Formula	Space group	System	Method	Remark	Highest Γ-point phonon frequency [cm⁻¹]	experiment
HgZn4Se4Te	Imm2	-	GGA-PBEsol	without LO-TO splitting	221	-
S2Sc	C2/m	-	GGA-PBEsol	without LO-TO splitting	516	-
tetragonal zircon BiO4V	I4_1/amd	+2.25% equibiaxial strain in (001)	PET-OMAD-S (machine-learned potential)	without LO-TO splitting	830	unstrained BiO4V (I41/amd): highest zone-centre phonon = 858 cm⁻¹ (Raman)
ordered InP0.75As0.25	Pmm2	-	r²SCAN	without LO-TO splitting	331	-
CuAl2-type NiTa2	-	-1.5% equibiaxial strain in (001)	r²SCAN	without LO-TO splitting	337	-
Au3Hf2Pd	P4mm	-	PET-OMAD-S (machine-learned potential)	without LO-TO splitting	158	-
Co4Si4TaZr	Cmmm	+0.8% equibiaxial strain in (001)	GGA-PBEsol	without LO-TO splitting	537	-
AsB5N4	I-4	-	GFN1-xTB (tight binding)	without LO-TO splitting	1030	-
F6LuNaRb2	I4/m	-	r²SCAN	without LO-TO splitting	510	-
CrNi2Pt2	C2/m	-	r²SCAN	not the ground state; without LO-TO splitting	254	-
CuYZn4	R3m	-	SG4	without LO-TO splitting	264	-
Ge5Sn	P3m1	at 4.5 GPa	r²SCAN	without LO-TO splitting	301	-
Hf2ZrNi	P4/mmm	-	SevenNet-0 (machine-learned potential)	without LO-TO splitting	110	-
Al4HfIr5	P4/mmm	-	SevenNet-0 (machine-learned potential)	without LO-TO splitting	382	-
GeMnRhRu	F-43m	-	HSE12	without LO-TO splitting	270	-
Cl6GaIn2Rb	R3	cell parameters taken from RbScIn2Cl6	GGA-PBEsol	without LO-TO splitting	268	-
BNi2	I4/mcm	-	HSE	without LO-TO splitting	459	-
NiPt5Fe2	I4/mmm	-	MACE-MPA-0 (machine-learned potential)	without LO-TO splitting	224	-
Hg4Se3S	Amm2	at 2 GPa	Stillinger-Weber (force field)	without LO-TO splitting	355	-
ZnAsP	I212121	-	LDA	without LO-TO splitting	387	-
KSe8	I4/mmm	-	GGA-PBEsol	without LO-TO splitting	344	-
Cu2Ga2La	I4/mmm	-	PET-OMat-S (machine-learned potential)	without LO-TO splitting	198	-
LaAgTe	P4/nmm	-0.75% uniaxial strain along [100]	r²SCAN	without LO-TO splitting	140	-
stannite Cu2CdSnSe4	I-42m	+1.5% uniaxial strain along [001]	GGA-PBEsol	without LO-TO splitting	223	-
PdPtTi6	Pm-3	+1.5% equibiaxial strain in (110)	GGA-PBEsol	without LO-TO splitting	298	-
As2Sn2Te5	P-3m1	-	LDA	without LO-TO splitting	183	-
MnOZr3	Pm-3m	-2% strain applied along the [110] axis	HSE	without LO-TO splitting	532	-
BaGe4Sb4Sr	P2/m	-	vdW-DF3-opt1	doubtful: differences from other cells or methods may come from unequal k-meshes, smearings or other settings; without LO-TO splitting	175	-
As2Ba	C2/c	-	PET-MAD-S 1.6 (machine-learned potential)	doubtful: it relaxed to a cell whose proportions differ from the given one's by over 8%; without LO-TO splitting	116	-
S2Zr	R-3m	-0.5% equibiaxial strain in (0001)	r2SCAN+D3(BJ)	without LO-TO splitting	357	unstrained S2Zr (1T trigonal (phase I), P-3m1): highest zone-centre phonon = 332.7 cm⁻¹ (powder, Raman scattering)
Ca2SiO4	Pbam	-	rigid-ion Morse (force field)	without LO-TO splitting	869	-
CsHI2	C2/c	-	rVV10	without LO-TO splitting	750	-